DFT results

PBE+D3(BJ) gives β-BiI (C2/m) (+1% uniaxial strain along [100]) a volume of 39.6 Å3/atom. When unstrained BiI (C2/m) is measured, the volume is 39.78 Å³/atom (diffraction). DFT (LDA) gives TiWO5 (Amm2) (biaxial ε∥ = -1.5%, (010) plane) (remark: doubtful: the cells may differ in a second way, such as a distortion that only some of them made, so their differences needn't come from the stated change) a volume of 12.5 Å3/atom. DFT-r2SCAN predicts that ordered Hg0.5Zn0.5S0.5Se0.5 (P4/mmm) has a volume of 20.2 Å3/atom. DFT-PBE predicts that L10 AgAu (P4/mmm) (-1% [100] uniaxial strain) has a volume of 18.0 Å3/atom. DFT-PBEsol predicts that KH2PO3Te (Cm) (+1.2% [010] uniaxial strain) has a volume of 16.3 Å3/atom. PET-OMat-S (machine-learned potential) predicts that Cu2CoSiTe4 (I-42m) (remark: not the ground state) has a volume of 26.3 Å3/atom. CHGNet 0.3.0 (machine-learned potential) gives ordered Ga0.5Al0.5P0.75As0.25 (Amm2) (+2.4% [010] uniaxial strain) a volume of 21.5 Å3/atom. PET-OMAD-S (machine-learned potential) gives ordered Ga0.5Al0.5P (R3m) (-1.5% [1-100] uniaxial strain) a volume of 20.1 Å3/atom. DFT-PBEsol predicts that ZrTa2W2C5 (Imm2) has a volume of 11.0 Å3/atom. DFT-PBE predicts that Ta2VN3 (P-6) has a volume of 10.8 Å3/atom. DFT-PBE predicts that ordered Mg0.375Cd0.375Zn0.25S (C2/m) has a volume of 18.7 Å3/atom. PBE+D3 gives InGa2P3 (P3m1) (-1% [0001] uniaxial strain) a volume of 22.2 Å3/atom. WC predicts that ordered NiGe0.5Si0.5 (Pmc21) has a volume of 12.6 Å3/atom. PET-OMat-S (machine-learned potential) predicts that Co6Pd (P-3m1) (+1.5% biaxial strain in the (0001) plane) has a volume of 11.8 Å3/atom. rev-vdW-DF2 predicts that CdSn5S6 (Cmm2) has a volume of 25.0 Å3/atom. PET-OMat-S+D3(BJ) (machine-learned potential) gives AuCuSc2O4 (P-6m2) (under 9 GPa) a volume of 12.5 Å3/atom. DFT (LDA) predicts that In4As3Sb (Cm) (+2% biaxial strain in the (001) plane) has a volume of 29.9 Å3/atom. revPBE+D3 predicts that ordered Rb0.5K0.5Br0.5I0.5 (P4/mmm) (biaxial ε∥ = +3.6%, (001) plane) has a volume of 50.7 Å3/atom. DFT-PBEsol gives rock-salt lanthanum monotelluride a volume of 32.6 Å3/atom. Experimentally, LaTe (Fm-3m) has a volume of 33.11 Å³/atom (diffraction). PET-OMAD-S (machine-learned potential) gives ordered Hf0.8Zr0.2C (R-3m) (biaxial ε∥ = -2.25%, (0001) plane) a volume of 12.0 Å3/atom. PET-MAD-S 1.6+D3(BJ) (machine-learned potential) predicts that MgCd4ZnTe6 (Cm) (biaxial ε∥ = -0.5%, (001) plane) has a volume of 33.0 Å3/atom. Tersoff (force field) predicts that CSi9 (Cm) has a volume of 17.5 Å3/atom. SCAN predicts that Li3Na (Fm-3m) has a volume of 25.1 Å3/atom. DFT-r2SCAN gives TaVN2 (P3m1) (-3% [0001] uniaxial strain) a volume of 11.2 Å3/atom.